First-principles data

formula, space group, system, functional, remark, calculated lowest direct bandgap [eV], experiment
RbNbSe3, Cmc21, -, HSE06 hybrid DFT, -, 0.506, -
Mg3CdSe4, R-3m, -, GW (G₀W₀@r2SCAN), -, 2.618, -
Li2O, Fm-3m, +1.5% uniaxial strain along [001], DSH, -, 9.208, -
Pb4Zn2Se5Te, "P-3m1, No. 164", cell parameters taken from Pb4Cd2Se5Te, HSE06 hybrid DFT, -, 0.764, -
Rb2AsOF5, "I4mm, No. 107", -, HSE06 hybrid DFT, -, 5.476, -
CsGeSbI6, "P312, No. 149", -, r2SCAN+D3(BJ), -, 2.689, -
luzonite Cu3AsS4, -, +2% [100] uniaxial strain, HSE06 hybrid DFT, doubtful, 1.216, unstrained Cu3AsS4 (I-42m): band gap = 1.2 eV
CaIn2PbCl6, "R3, No. 146", -, DD-r2SCANH, -, 5.373, -